Simulation summary

r²SCAN predicts that CuP2O6 in C2/c has a density of 3.61 g/cc, an energy relative to competing phases of 14 meV/atom and an energy of cohesion of 5.04 eV atom⁻¹. r²SCAN+rVV10 predicts that BaGe2S5 in Cm has a density of 3.80 g/cc, an energy relative to competing phases of 27 meV/atom and an energy of cohesion of 4.19 eV atom⁻¹. When BaGe2S5 (cubic, Fd-3m) is measured, the density is 3.55 g/cm³ (calculated from X-ray cell). r²SCAN predicts that Fe2VF6 in P42/mnm has a mean atomic volume of 12.1 Å^3/atom. r²SCAN+U gives MnFeO3 in Cc a formation energy per atom of -1.83 eV atom⁻¹. G0W0 from r²SCAN predicts that KInS2 in R-3m (start: r²SCAN) has a lowest direct r2SCAN+G0W0 bandgap of 3.43 eV and a r2SCAN-based G0W0 direct–fundamental gap difference of 0.18 eV. r²SCAN predicts that Th3GeO4 in P-3m1 has a net magnetic moment μ of 0.00 μB/atom. r²SCAN gives HgBF4 in C2 a density of 5.24 g/cc and an energy of cohesion of 4.20 eV atom⁻¹. the Bethe-Salpeter equation (on r²SCAN's bands) predicts that orthorhombic K3SbS4 (gap: HSE06) has a lowest singlet exciton binding energy from the Bethe–Salpeter equation of 1.177 eV, an energy offset ΔE of the lowest optically bright exciton from the lowest singlet state of 519 meV, an energy difference ΔE between the first non-dark singlet state and the lowest singlet state of 513 meV, a total oscillator strength of the first bright excitonic transition of 0.32 per nm³, a first bright exciton's oscillator strength in its most strongly absorbed polarisation of 1.0 per nm³ and an exciton singlet–triplet splitting of 322.0 meV. GGA-PBE gives Zr2Ta3Os3Ir2 in Immm a net magnetic moment μ of 0.00 μB/atom. r²SCAN gives Ni3S2 in P2_1/m a mean atomic volume of 14.3 Å^3/atom. When Ni3S2 (R32) is measured, the volume is 13.60 Å³/atom (diffraction). r²SCAN+U gives CsVF4 in P4/mmm a maximum altermagnetic spin splitting of 0.01 eV, an average altermagnetic (AM) splitting of opposite-spin bands of 0.003 eV and an energy gain of the most stable altermagnetic configuration over the lowest non-altermagnetic one of 0.0 meV per magnetic atom. r²SCAN predicts that BaHgF4 in I4/mcm has a net magnetic moment μ of 0.00 μB/atom. r²SCAN+rVV10 gives NaNi2TeO6 in P1 a density of 5.69 g/cc, an energy relative to competing phases of 37 meV/atom and an energy of cohesion of 4.37 eV atom⁻¹. GGA-PBEsol gives MnGeO4 in I4_1md a density of 5.72 g/cc. PBE linear response predicts that TiMnFe2Co4 in I4/mmm (transition: Curie) has a paramagnetic Curie temperature θp from linear-response theory of 1171 K, a magnon bandwidth from linear-response theory of 1068 meV and a spin-wave stiffness D from linear response of 433 meV Å². G0W0 from r²SCAN, before the exciton gives AcF3 in P6_3/mmc a theoretical G0W0 band gap without excitonic effects of 10.68 eV. r²SCAN gives spinel LiCo2O4 a transport spin polarization (negative if minority spins dominate) of -100 %. GGA-PBE gives TiMoBC in Cmcm a density of 6.62 g/cc, an energy relative to competing phases of -30 meV/atom, an energy of cohesion of 7.13 eV atom⁻¹ and a DOS at the Fermi level of 0.32 per eV per atom. r²SCAN+rVV10 predicts that KTlMnCl6 in Pc has a largest atom-resolved magnetic moment of 4.30 μB, a magnetisation μ0M of 0.00 T and an energy of the lowest non-ferromagnetic order relative to the ferromagnetic state of -38 meV per magnetic atom. r²SCAN gives KScW2O8 in P-3m1 a net magnetic moment μ of 0.00 μB/atom. r²SCAN+rVV10 gives wurtz-kesterite Li2ZnGeSe4 a density of 4.21 g/cc, an energy relative to competing phases of -19 meV/atom and an energy of cohesion of 3.37 eV atom⁻¹. When it is measured, the density is 4.193 g/cm³ (monoclinic, calculated from X-ray cell). an independent-particle absorption spectrum (r²SCAN, shifted to HSE06's gap) gives Rb2KMoF6 in Fm-3m (gap: HSE06, wavelength: 589, thickness: 500) an Abbe number Vd of 80.1. r²SCAN+rVV10 predicts that Cs2NiO3 in C2/m has an energy of the lowest non-ferromagnetic order relative to the ferromagnetic state of -3 meV per magnetic atom. r²SCAN gives Mn2NiAuSn2 in P-4m2 a density of 8.70 g/cc, an energy relative to competing phases of 10 meV/atom, an energy of cohesion of 3.74 eV atom⁻¹ and a DOS at the Fermi level of 0.47 per eV per atom. r²SCAN predicts that CaAu2ZnSi in P4/nmm has a formation energy per atom of -0.53 eV atom⁻¹. r²SCAN predicts that LiSbO3 in R-3 has a theoretical minimum vertical gap between the valence and conduction bands of 4.00 eV. r²SCAN gives LiAlO2 in P6_3mc a density of 3.40 g/cc, an energy relative to competing phases of 20 meV/atom and an energy of cohesion of 5.66 eV atom⁻¹. When LiAlO2 (γ, P41212) is measured, the density is 2.55 g/cm³. r²SCAN+U gives TlCoCl3 in R-3c a mean atomic volume of 23.5 Å^3/atom. r²SCAN gives Hf2Ti7C6 in R-3 a mean atomic volume of 12.8 Å^3/atom. r²SCAN predicts that Rh2UO6 in P4_2/mnm has a mean atomic volume of 11.8 Å^3/atom. HSE gives cubic BaCl2 a theoretical minimum vertical gap between the valence and conduction bands of 6.94 eV. r²SCAN predicts that Ti4Ni9Pd3 in Amm2 has a net magnetic moment μ of 0.00 μB/atom.